ordered Mg<sub>0.2</sub>Zn<sub>0.8</sub>O (Cm, monoclinic), +0.5% biaxial strain parallel to (100) by PET-OMAD-S (machine-learned potential) → volume per atom 12 Å3/atom
Ru<sub>2</sub>Ni (Fm-3m, cubic) by MACE-MPA-0 (machine-learned potential) (remark: doubtful: the cell is unstable against strain in DFT) → elastic constant C<sub>11</sub> 202.1 GPa, elastic constant C<sub>12</sub> 173.8 GPa, elastic constant C<sub>44</sub> -48.67 GPa
B3 HfN, +1.2% biaxial strain parallel to (001) by PW91 → theoretical band gap E<sub>g</sub> 0.0 eV; vs lab value: unstrained HfN (Fm-3m): band gap 0 eV (a metal, no gap)
InAlO<sub>3</sub> (R3m, rhombohedral) by MACE-MPA-0 (machine-learned potential) (remark: without LO-TO splitting) → highest-frequency Γ mode without LO–TO splitting 620 1/cm
ordered Cd<sub>0.5</sub>Zn<sub>0.5</sub>Te (R3m, rhombohedral), -1.5% biaxial strain parallel to (0001) by DFT-LDA → volume per atom 29 Å3/atom
Ta<sub>2</sub>F (Fmmm, orthorhombic) by PET-MAD-S 1.6 (machine-learned potential) → formation energy from the elements -1.0 eV atom⁻¹
GeSi3O8 (C2), -3% uniaxial strain along [001] by DFT-LDA → volume per atom 13 Å3/atom
ZnIn2S4 (Fmm2) by DFT (PBEsol) → volume per atom 23 Å3/atom; vs lab value: ZnIn2S4 (R3m): volume 22.65 Å³/atom (diffraction)